According to LDA+U+SOC, a W-on-Mo substitution in PrTlMo2O8 in P4/nnc (on 1 of 4 sublattice sites) (remark: doubtful) has a maximum site-projected spin moment of 1.854 μB.

At the r2SCAN+rVV10 level, VCr2Mn3(110) surface in P4/mmm (9.9-Å-thick slab) shows a WF of 4.90 eV.

At the hybrid DFT (HSE06) level, an Ir-on-Ru substitution in 6H-perovskite NaBa3Ru2O9 (on 1 of 4 sublattice sites) (remark: not the ground state; doubtful: it includes the strain energy of another functional's geometry) shows a ΔE_sub of 0.72 eV.

At the DFT (r2SCAN) level, Co3PtPd in R3m shows a lowest zone-center optical phonon frequency (negative if imaginary) of 58.16 cm⁻¹.

According to DFT (r2SCAN), Sr2Sc2Ag2Te3Se3 in Amm2 has a mean interatomic distance between selenium and its 3 nearest neighbouring atoms of 2.715 Å.

At the HISS level, the neutral Sr self-interstitial in Sr2MgAu3Al4 in P-4m2 (simulation box of 30 atoms) shows a D(E) averaged from about 0.4 eV below to about 0.4 eV above E_F of 0.350 states/eV per atom.

At the DFT (r2SCAN) level, the (10-10) surface of La3Rh2In3 in P-62m (6.6 Å film) shows a surface energy γ of 0.90 J m-2.

According to AM05, a neutral Al monovacancy in BaAlGe in P-6m2 (24-atom host supercell, chemical potentials taken from the elemental phases) (remark: doubtful: it includes the strain energy of another functional's geometry) has a formation energy of 0.98 eV.

At the HISS level, a neutral Au vacancy in BaAu3Si in R3 (35-atom cell) shows a D(E) averaged from about 0.4 eV below to about 0.4 eV above E_F of 0.265 states/eV per atom.

According to DFT (LDA), CsBrF6 in R-3 has a volume of 14.9 Å³/atom. Experimentally, it has a volume of 17.48 Å³/atom (diffraction).

At the DFT (LDA) level, WPd6In in P4/mmm shows a D(E) averaged from about 0.4 eV below to about 0.4 eV above E_F of 0.664 states/eV per atom.

At the HISS level, a neutral W monovacancy (next to 3 S and 3 Se) in W2Mo3S6Se4 in Cm (simulation box of 30 atoms) shows a calculated HOMO-LUMO gap of 0.144 eV and a maximum site-projected spin moment of 0.356 μB.